Calculated properties

Calculations on NbCoNiSi2 [I-4m2] with DFT (PBE) yield a density of states within about 0.2 eV of the Fermi level of 0.606 states/eV per atom, a spin polarisation near the Fermi level of 26.90 % and a largest spin moment on one atom of 0.274 μB. With DFT (PBEsol), we obtain for layered perovskite MoSr2O4 [I4/mmm] a density of 5.757 g/cm³, a mean distance to the nearest neighbour of 2.120 Å, a lattice constant a of 3.879 Å, a lattice constant c of 12.85 Å and a mean distance from the Mo site to its 6 nearest neighbours of 1.993 Å. As measured, it has a = 3.917, c = 12.859 Å (K2NiF4 type, tetragonal, powder X-ray diffraction). Calculations on Ti3Cr3S [Cm] (+2.4% biaxial strain in the (010) plane) with DFT-LDA yield a density of states within about 0.2 eV of the Fermi level of 0.792 states/eV per atom, an energy relative to the unstrained cell of 12.93 meV/atom and a mean in-plane stress, positive in tension of 6.456 GPa. With DFT (PBEsol), we obtain for La2ScAlO6 [R-3] (-1% biaxial strain in the (0001) plane) a mean electron mass of 1.61 m_e.